Simulation summary

Task: estimate the r²SCAN+U result for CuNb2O6 (P21/c).
Answer: cell volume per atom 11.5 A^3/atom
Experimentally, CuNb2O6 (Pbcn) has a volume of 11.26 Å³/atom (diffraction).

Task: estimate the r2SCAN result for Sc4Hf2Tc3Al3 (P-3m1).
Answer: cell volume per atom 17.9 A^3/atom

Q: What does r2SCAN give for Co3Ni (Pm-3m)?
A: The cell volume per atom is 10.7 A^3/atom.

Q: What does r2SCAN give for Ti5Pt5AlGe2Si2 (I-4m2)?
A: The cell volume per atom is 17.3 A^3/atom.

Q: What does r2SCAN give for wurtzite GaP?
A: The cell volume per atom is 20.3 A^3/atom.
Experiment gives GaP (F-43m) a volume of 20.24 Å³/atom (diffraction).

Q: What does r²SCAN+rVV10 give for In3GaSeS3 (P21/m)?
A: The cell volume per atom is 23.8 A^3/atom.

Q: What does HSE06+D3 give for HfTaN3 (Pnma)?
A: The cell volume per atom is 10.2 A^3/atom.

Q: What does r²SCAN+rVV10 give for Ga2Al4Sb3As3 (C2)?
A: The cell volume per atom is 25.6 A^3/atom.